Q: What does PBEsol give for HfGeO4 (space group I-4m2)?
A: The volume is 12.2 Å³/atom.
In the lab, HfGeO4 (I41/a) shows a volume of 10.34 Å³/atom (diffraction).

Q: What does r²SCAN+SOC give for InAl3As2Sb2 (space group R3m) (+3% biaxial strain in the (0001) plane)?
A: The calculated band gap is 0.54 eV.

Q: What does PET-OMat-S+D3(BJ) (machine-learned potential) give for MgZn₂Cl₆ (space group C2/m, No. 12)?
A: The energy of formation is -1.61 eV/atom.

Q: What does BLYP give for La3In2 (space group Immm) (-3.6% biaxial strain in the (010) plane) (remark: doubtful: it relaxed to a cell whose proportions differ from the given one's by over 8%)?
A: The density of states within about 0.2 eV of the Fermi level is 1.155 states/eV per atom, the energy relative to the unstrained cell is 17.53 meV/atom and the mean in-plane stress, positive in tension is -2.297 GPa.